Computed values

## Sc2Te (P63/mmc)
DFT-PBEsol results
calculated band gap: 0.00 eV

## CaMg2Ga2 (I4/mmm)
DFT-HSE06 results
calculated band gap: 0.00 eV

## Ga2NSb (Pmc2_1), uniaxial strain ε = +2.4% along [100]
DFT-HSE06 results
calculated band gap: 0.00 eV

## La2PtSe (R-3m)
DFT-HSE06 results
calculated band gap: 0.00 eV

## ordered Ga0.25Al0.75N (R-3m), under biaxial strain of -1% in the (0001) plane
DFT-PBEsol results
calculated band gap: 3.15 eV
experimental value: Ga0.25Al0.75N (alloy, P63mc): band gap = 5.2 eV (film, doped, 295 K, photoluminescence)

## Zn2TiO4 (Imma), at the lattice parameters of Zn2HfO4
DFT-HSE06 results
calculated band gap: 3.35 eV
experimental value: unstrained Zn2TiO4 (cubic inverse spinel, Fd-3m): optical gap = 3.56 eV (direct Tauc plot, phase assigned within multiphase powder, diffuse reflectance Tauc plot)

## Mn2FeRu (Pmm2), 4 GPa
DFT-HSE06 results
calculated band gap: 0.00 eV

## PtN2 (Pa-3), -1.5% uniaxial strain along [001]
sX-LDA results
calculated band gap: 1.83 eV

## KScSeTe (R3m)
DFT-HSE06 results
calculated band gap: 1.70 eV

## ordered Si0.5Ge0.5 (C2/m)
DFT (LDA) results
calculated band gap: 0.45 eV
experimental value: Si0.5Ge0.5 (alloy, amorphous): optical gap = 1.43 eV (film, hydrogenated a-Si,Ge:H, about 50 at.% Ge, magnetron sputtered, Tauc plot)

## MgSn2S2Se (Immm), at the lattice parameters of MgPb2S2Se
r2SCAN0 results
calculated band gap: 1.34 eV

## HfMoN2 (P312)
DFT-HSE06 results
calculated band gap: 0.00 eV

## ordered Cd0.2Zn0.8Se0.8Te0.2 (Cm)
HISS results
calculated band gap: 2.32 eV

## Pt4SSe7 (P3m1)
optB86b-vdW results
calculated band gap: 0.00 eV

## Sc2O2Se (P-3m1), uniaxial strain ε = -2% along [0001]
DFT-r2SCAN results
calculated band gap: 1.65 eV

## MgSnO3 (Cmcm)
TPSSh results
calculated band gap: 3.03 eV
experimental value: MgSnO3 (phase not stated): optical gap = 3.38 eV (film, direct allowed, spray-deposited from 1:1 Mg:Sn solution, annealed at 500 C, Tauc plot)

## AuGaSe2 (P4_2/m), under biaxial strain of -1% in the (110) plane
SCAN0 results
calculated band gap: 4.26 eV

## Ba2AgCuTe2F2 (P-4m2), 4 GPa
DFT (LDA) results
calculated band gap: 1.07 eV

## Ge2C (I-4m2)
DFT-HSE06 results
remark: doubtful
calculated band gap: 0.39 eV

## BaAl2O4 (C2)
DFT-HSE06 results
calculated band gap: 5.60 eV
experimental value: BaAl2O4 (P63): band gap = 5.8 eV (approximate)

## Sr2La4Pd3Pt3 (I4/mmm)
DFT-HSE06 results
calculated band gap: 0.00 eV

## SrAg5 (F-43m), at the lattice parameters of CaAg5
DFT-HSE06 results
calculated band gap: 0.00 eV

## cubic InP (F-43m), sheared by +3.6% between the [110] and [001] axes
DFT-HSE06 results
calculated band gap: 1.26 eV
experimental value: unstrained InP (F-43m): band gap = 1.3 eV (300 K)

## TiIr (Cmmm), under biaxial strain of -0.75% in the (001) plane
PBEsol+DMFT results
calculated band gap: 0.00 eV
experimental value: unstrained TiIr (phase not stated): band gap = 0 eV (a metal, no gap)

## ordered Ba0.5Sr0.5TaO3 (P4/mmm), sheared by +2.4% between the [001] and [110] axes
DFT-HSE06 results
calculated band gap: 0.00 eV

## NbZn2Al (P4/mmm)
r2SCAN+SOC results
calculated band gap: 0.00 eV

## Sn4SiGe3 (Cm)
SCAN results
calculated band gap: 0.00 eV

## KRbRuO2Cl4 (I-4m2)
B3LYP results
calculated band gap: 3.44 eV

## MgCa3O4 (P-43m)
DFT-HSE06 results
calculated band gap: 4.42 eV

## ordered Ba0.5Sr0.5SeO3 (R-3)
DFT (LDA) results
calculated band gap: 3.81 eV

## Ac4Se3STe2 (Cm), +1% uniaxial strain along [010]
DFT-r2SCAN results
calculated band gap: 2.41 eV

## Sr2AgAuO4 (C2/m)
TASK results
calculated band gap: 1.23 eV